First-principles data

[PBE] Zn3SSe2 [I-4m2]: energy of formation = -0.73 eV per atom
[HSE06@PBE] MoO3, sheet, +1% biaxial strain in its plane: calculated smallest direct gap = 4.321 eV
[PBEsol] LiSbS2 [C2/c], biaxially strained by -0.5% in the (100) plane: lattice constant a = 7.592 Å, lattice constant b = 7.558 Å, lattice constant c = 6.616 Å, density = 4.095 g/cm³, mean distance to the nearest neighbour = 2.640 Å, shortest distance from Li to its first shell of neighbours = 2.670 Å [experiment: LiSbS2 (C2/c): a = 8.021, b = 7.924, c = 6.699 Å (293 K, powder X-ray diffraction, on the paper's own axes)]
[r2SCAN] Mg3Zn3SSe5 [Cm], (001) biaxial strain, ε_∥ = +2.25%, ε_⊥ = 0: mean distance to the nearest neighbour = 2.488 Å, shortest distance from Zn to its first shell of neighbours = 2.433 Å, longest distance from Zn to its first shell of neighbours = 2.555 Å
[PBEsol] RuCo2NiSi8 [Cmmm], biaxially strained by -2% in the (001) plane: lattice constant a = 7.460 Å, lattice constant b = 10.78 Å, lattice constant c = 3.872 Å, density = 5.357 g/cm³, mean distance to the nearest neighbour = 2.302 Å, shortest distance from Co to its first shell of neighbours = 2.266 Å
[r2SCAN] InGa2PAs2 [Imm2]: longitudinal speed of sound in a polycrystal = 5.018 km/s, transverse speed of sound in a polycrystal = 2.895 km/s, elastic Debye temperature = 333.4 K
[PBE] PbSnO3 [R3c]: volume = 14.2 Å³ per atom [experiment: PbSnO3 (Fd-3m): volume = 15.39 Å³/atom (diffraction)]
[PBEsol] In2CS [R3m] (remark: doubtful: it includes the strain energy of another functional's geometry): energy of formation = 0.26 eV per atom
[TASK] zinc blende indium(III) arsenide [F-43m]: calculated band gap = 0.68 eV [experiment: band gap = 0.36 eV (sphalerite, at Γ)]
[PBE] GeSi3 [C2/m], +0.75% uniaxial strain along [100]: calculated band gap = 0.48 eV
[r2SCAN+D3(BJ)] LuIn3 [Pm-3m]: volume = 23.4 Å³ per atom [experiment: volume = 23.59 Å³/atom (diffraction)]
[rev-vdW-DF2] CuGeO2 [P4/nmm]: density of states within about 0.2 eV of the Fermi level = 0.275 states/eV per atom